CoFe2Mn3 (Cm, monoclinic); MACE-MPA-0 (machine-learned potential); lowest optical phonon at the zone centre (negative if imaginary): 83.07 cm⁻¹
Bi2Ga2Se5 (P-3m1, trigonal); DFT (LDA) (remark: doubtful: it includes the strain energy of another functional's geometry); formation energy: -0.3 eV/atom
Bi3AuPd4Ba2 (P-4m2, tetragonal); optPBE-vdW; formation energy: -0.6 eV/atom
RhCrV2Ta2 (Cm, monoclinic); optB88-vdW; density of states within about 0.4 eV of the Fermi level: 0.815 states/eV per atom
K2CaSnO4 (P2/m); DFT (r2SCAN) (remark: doubtful); hole mass (harmonic mean over directions): 1.374 m_e
HgMg2S2Te (P3m1), +0.5% uniaxial strain along [0001]; revTPSS; energy relative to the unstrained cell: 0.114 meV/atom; uniaxial stress, positive in tension: 0.275 GPa
Pb2BaTe2Se (Immm, orthorhombic), on the lattice of SrPb2Te2Se; GLLB-SC (remark: doubtful); hole mass (harmonic mean over directions): 0.240 m_e
NiCo8Ir2 (C2/m, monoclinic); DFT (r2SCAN); mean distance from the Ir site to its 12 nearest neighbours: 2.583 Å
InPd2Zn (P4/mmm, tetragonal); hybrid DFT (HSE06); volume: 16 Å³/atom
AlAgGeS4 (I-4, tetragonal); vdW-DF-C09; computed band gap: 2.1 eV
VTlBa2O6 (R-3, rhombohedral), on the lattice of Ba2TlNbO6; DFT (r2SCAN); elastic constant C33: 179.1 GPa; elastic constant C44: 47.12 GPa; Poisson's ratio (Hill average): 0.288; longitudinal speed of sound in a polycrystal: 4.881 km/s; transverse speed of sound in a polycrystal: 2.662 km/s; elastic Debye temperature: 358.7 K
Sc4S2TeSeCl4 (Cm); rev-vdW-DF2; hole mass (harmonic mean over directions): 0.619 m_e
BiPbAu6 (Pmm2, orthorhombic); DFT-PBEsol; volume: 20 Å³/atom
C2H6Zn (P21/c, monoclinic); PET-MAD-S 1.6 (machine-learned potential) (remark: doubtful: it includes the strain energy of another functional's geometry); formation energy: -0.1 eV/atom
MoO3 (Cmcm, orthorhombic), +2% uniaxial strain along [100]; DFT (r2SCAN); computed smallest direct gap: 1.140 eV; vs experiment: MoO3 (orthorhombic alpha-MoO3, Pnma): smallest direct gap = 3.2 eV (nanostructure, diffuse reflectance spectroscopy)
AlFe6Ge (P-6m2, hexagonal), spins ferromagnetic; DFT (r2SCAN); density of states within about 0.2 eV of the Fermi level: 0.525 states/eV per atom; spin polarisation near the Fermi level: -28.68 %; largest spin moment on one atom: 2.637 μB